Computed values

Calculations on sulphur (space group P3221, trigonal) with GW (G₀W₀@PBEsol) yield a theoretical band-gap energy of 4.52 eV. When S (native sulfur, Fddd) is measured, the band gap is 2.6 eV (approximate).

Calculations on Ge2SiC (space group P-4m2) with DFT (PBE) yield a theoretical band-gap energy of 0.00 eV.

With DFT (PBEsol), we obtain for the barium strontium tin oxide Ba3SrSn4O12 (space group Pmm2, orthorhombic) ([100] axis strained uniaxially by +2.4%) a theoretical band-gap energy of 1.13 eV.

Calculations on cubic perovskite lead metastannate (space group Pm-3m, cubic) with DFT-LDA yield a theoretical band-gap energy of 1.43 eV. Measurements on PbSnO3 (Fd-3m) find a band gap of 2.8 eV (powder, UV-vis diffuse reflectance).

Calculations on Ge5SiC2 (space group R3m, rhombohedral) (-1% isotropic strain within the (0001) plane) with DFT (PBE) yield a theoretical band-gap energy of 0.00 eV.

Calculations on zincblende cadmium telluride with GW (G₀W₀@PBE) yield a theoretical band-gap energy of 1.32 eV. In experiments on it, the band gap is 1.45 eV (298 K).

Calculations on bismuth monoiodide (space group P63/mmc, hexagonal) with DFT (PBE) yield a theoretical band-gap energy of 0.00 eV. Experimentally, BiI (C2/m) has a band gap of 0.12 eV (at 316 K, by angle-resolved photoemission, on a single crystal).

Calculations on 6H-SiC (space group P63mc) (started as P63mc (form 1)) with DFT (PBEsol) yield a theoretical band-gap energy of 1.91 eV. In the lab, it shows a band gap of 3.0 eV (6H, UV-Vis-NIR transmission).

Calculations on Zn2STe (space group P3m1, trigonal) (shear strain of +3.38% between the [1-100] and [11-20] directions) with DFT (PBE) yield a theoretical band-gap energy of 0.27 eV. Experiment gives unstrained ZnS0.5Te0.5 (alloy) a band gap of 2.36 eV.

With HSE06 hybrid DFT, we obtain for the lanthanum titanium bismuth oxide La2TiBiO6 (space group R3, rhombohedral) (pressurized to 2 GPa) a theoretical band-gap energy of 1.23 eV.

With PBE+D3(BJ), we obtain for the vanadium niobium selenide VNbSe4 (space group P-6m2, hexagonal) (at the lattice parameters of VNbS4) a theoretical band-gap energy of 0.00 eV.

Calculations on Mg5SSe3Te (space group Imm2, orthorhombic) with HSE06 hybrid DFT yield a theoretical band-gap energy of 2.68 eV.

Calculations on VSSe (space group P3m1, trigonal) with HSE06 hybrid DFT yield a theoretical band-gap energy of 0.00 eV.

With PBE0@PBE, we obtain for cubic perovskite BZO ([111] axis strained uniaxially by +2.4%) a theoretical band-gap energy of 5.65 eV. Experimentally, unstrained BaZrO3 (perovskite, Pm-3m) has a band gap of 5.0 eV (powder, optical spectroscopy).

With r2SCAN meta-GGA, we obtain for the Co-Ni-Al compound CoNi4Al5 (space group P4/mmm, tetragonal) ([100] axis strained uniaxially by +0.5%) a theoretical band-gap energy of 0.00 eV.

Calculations on SnSi3 (space group P-4m2) (on the lattice of GeSi3) with revPBE yield a theoretical band-gap energy of 0.00 eV.

Calculations on Mg4HfSiO8 (space group C2/m, monoclinic) with HSE06@PBE yield a theoretical band-gap energy of 5.17 eV.

Calculations on the Y-Ag-Mg-Sn compound Y2Ag2MgSn (space group P3m1, trigonal) with DFT-LDA yield a theoretical band-gap energy of 0.00 eV.

Calculations on the chromium molybdenum boride CrMoB8 (space group C2/m, monoclinic) with RPBE yield a theoretical band-gap energy of 0.00 eV.

With DFT (PBE), we obtain for Zn3Al2Ge3N8 (space group Pm, monoclinic) (uniaxial strain ∥ [100]: -2.4%, transverse dimensions constant) a theoretical band-gap energy of 0.00 eV.

With r²SCANh, we obtain for the indium gallium telluride InGaTe2 (space group P-6m2, hexagonal) (+1.6% isotropic strain within the (0001) plane) a theoretical band-gap energy of 0.74 eV.

Calculations on the titanium niobium nitride TiNbN2 (space group P4/mmm, tetragonal) (+2.4% isotropic strain within the (110) plane) with r2SCAN meta-GGA yield a theoretical band-gap energy of 0.00 eV.

With SCAN, we obtain for YLuSi2O7 (space group C2, monoclinic) (+1.6% isotropic strain within the (001) plane) a theoretical band-gap energy of 5.01 eV.

Calculations on the tungsten molybdenum sulfide WMoS4 (space group P-6m2, hexagonal) with HSE06@PBE yield a theoretical band-gap energy of 1.45 eV. When WMoS4 (alloy, P63/mmc) is measured, the band gap is 1.4 eV (photoluminescence at ambient conditions).